DFT results

Calculations on Cu2 Se3 Te1 (Cc) with AMSET without the carriers' screening of phonons (r2SCAN's bands fitted to HSE06's, with spin-orbit coupling) yield a relative contribution of polar optical phonons to hole scattering in the pure crystal at 600 K of 87 %, a p-type power factor anisotropy at 600 K (AMSET, best-axis peak over worst-axis value at the same doping) of 4.1, a (S²σ)_max for hole doping along the highest-PF axis (AMSET, T = 600 K) of 36.1 μW/(cm K²), an AMSET electrical conductivity at 600 K for a hole concentration of 10¹⁹ cm⁻³ of 31 S/cm and a μp from AMSET at 600 K and 10¹⁹ holes/cm³ of 20 cm²/Vs.

With r2SCAN, we obtain for the (010) facet of B2 Dy1 Fe5 (Immm) a surface energy of 2.3 J/m2.

Calculations on the (111) facet of As3 Fe2 Ti4 (Amm2) with r2SCAN yield a surface energy of 1.6 J/m2.

Calculations on Ba1 Ge1 S3 (P21/c) (gap: G0W0, wavelength: 193, period: 100, width: 30, height: 150) with Meep, on r2SCAN with the gap of G0W0 from r2SCAN yield a 193 nm extinction ratio as a wire-grid polarizer of 32.8 dB and a wire-grid transmission for the passed polarisation at 193 nm of 16 %.

With AMSET (on HSE06's bands), we obtain for InSe3 (P1) an electron drift mobility in the photodiode of 77.5 cm²/Vs and a photodiode hole mobility μh of 6.4 cm²/Vs.

With HSE06, we obtain for O4 Pr1 Sr1 V1 (I4mm) (remark: 4f levels left out) a computed direct band gap of 1.93 eV.

Calculations on Ni5 Ta1 Zn2 (P4/mmm) with r2SCAN yield a volumetric mass density of 10.63 g/cm3, an E_hull (compound itself excluded from the hull) of 30 meV atom⁻¹, a crystal binding energy relative to isolated atoms of 4.55 eV/atom and a N(EF) of 0.72 per eV per atom.

With r2SCAN, we obtain for As1 Cd2 P3 Sn2 (C2) a cell volume per atom of 26 Å^3/atom.

Calculations on Ag1 N1 Y3 (Imma) with r2SCAN yield a volumetric mass density of 5.96 g/cm3, an E_hull (compound itself excluded from the hull) of -5 meV atom⁻¹, a crystal binding energy relative to isolated atoms of 4.92 eV/atom and a N(EF) of 0.76 per eV per atom.

Calculations on brannerite-type CuV2O6 (C2/m) (gap: HSE06, wavelength: 193, period: 100, width: 30, height: 200) with Meep, on r2SCAN with the gap of HSE06 yield a 193 nm extinction ratio as a wire-grid polarizer of 43.8 dB and a wire-grid transmission for the passed polarisation at 193 nm of 17 %.

With r2SCAN+rVV10, we obtain for Be2 P4 Si1 Sn1 (I-4) an enthalpy of formation of -0.4 eV/atom.

With r2SCAN, we obtain for the (01-1) facet of N3 Sr1 W1 (P1) (remark: may be polar) a surface energy of 1.2 J/m2.

With r2SCAN+rVV10, we obtain for the (102) facet of As1 P1 Si1 Zn1 (I212121) an ionization energy of 5.5 eV.

With r2SCAN, we obtain for the (211) surface of TaCuAl (Amm2) a surface energy of 2.5 J/m2.

Calculations on Gd1 O4 V1 (I41/amd) with PBEsol, on the structure from r2SCAN yield an electronic part of the relative permittivity from the PBEsol functional of 4.46.

Calculations on PdPtTe3 (R-3m) with r2SCAN+rVV10, harmonic yield a one-dimensional root-mean-square displacement of tellurium at 298 K from dispersion-corrected r2SCAN of 0.0865 Å.

With HSE06, we obtain for Er1 La3 O6 (R-3) (remark: 4f levels left out) a computed bandgap energy of 5.4 eV.

With r2SCAN+rVV10, we obtain for As1 P2 Sr3 (P-62m) a volumetric mass density of 3.82 g/cm3, an E_hull (compound itself excluded from the hull) of 9 meV atom⁻¹ and a crystal binding energy relative to isolated atoms of 3.93 eV/atom.

Calculations on the (021) surface of CaAuIn2 (Cmcm) with r2SCAN yield a surface energy of 0.8 J/m2.

Calculations on orthorhombic LaInO3 (Pnma) with r2SCANh yield a static dielectric constant ε0 of 24. In experiments on it, the static permittivity is 23.7 (orthorhombic perovskite, single crystal).

With r2SCAN+D4, with independent particles, we obtain for As1 Bi1 (R3m) an extinction coefficient κ of the film at a wavelength of 248 nm of 2.18 and a film RI at 248 nm of 0.92.

With r2SCAN, we obtain for Co3 Ge4 Zr2 (Cmce) a hyperbolic bandwidth of 0.00 eV, a chroma √(a*² + b*²) of 2, a CIE L* of 73, a color coordinate a* of 2, a b* component in CIE L*a*b* color space of 0.0 and a smallest eigenvalue of the plasma frequency tensor of 1.89 eV.

With r2SCAN, we obtain for Co1 Fe5 Ga2 (P-4m2) an enthalpy of formation of -0.1 eV/atom.

With HSE06, we obtain for Al10 Cd1 O16 (R3m) a lattice thermal conductivity along the most conductive direction at 300 K from the Boltzmann transport equation with HSE06 of 11.53 W m⁻¹ K⁻¹ and a κL enhancement of the isotopically pure crystal over natural abundance at 300 K in HSE06 of 0.92 %.

Calculations on Cd1 Ga4 Sb4 Se1 (R3m) with r2SCAN yield a volumetric mass density of 5.51 g/cm3, an E_hull (compound itself excluded from the hull) of 7 meV atom⁻¹ and a crystal binding energy relative to isolated atoms of 2.85 eV/atom.

With r2SCAN+rVV10, we obtain for the (112) facet of In4 Mg7 Pr3 (C2/m) a work function of 3.8 eV.

With r2SCANh, we obtain for In2Sn3S7 (P21/m) a cell volume per atom of 23 Å^3/atom.

Calculations on Si2 Th1 (P6/mmm) with Ziman's formula (on r2SCAN's electron-phonon coupling, with PBEsol's spin-orbit correction) yield a phonon-limited temperature coefficient of resistivity α (300 K) of 0.391 % per K.

With HSE06, we obtain for spinel ZnSc2Se4 a computed direct band gap of 1.01 eV and a computed band gap in the presence of spin-orbit coupling of 0.85 eV. In experiments on it, the band gap is 1.33 eV (powder, band-to-band photoluminescence peak) and the band gap is 1.35 eV (powder, diffuse reflectance).

With HSE06, we obtain for O8 S2 Sc1 V1 (P21/c) a net spin moment of 0.0 μB per atom.

Calculations on Ge1 Li1 Te2 (P-1) with r2SCAN yield a volumetric mass density of 4.74 g/cm3, an E_hull (compound itself excluded from the hull) of -14 meV atom⁻¹ and a crystal binding energy relative to isolated atoms of 3.00 eV/atom. When Ge1 Li1 Te2 (triclinic) is measured, the density is 4.9 g/cm³ (X-ray density).

Calculations on the (10-10) facet of N2 Sc3 Sn1 (P63/mmc) with r2SCAN yield a surface energy of 1.4 J/m2.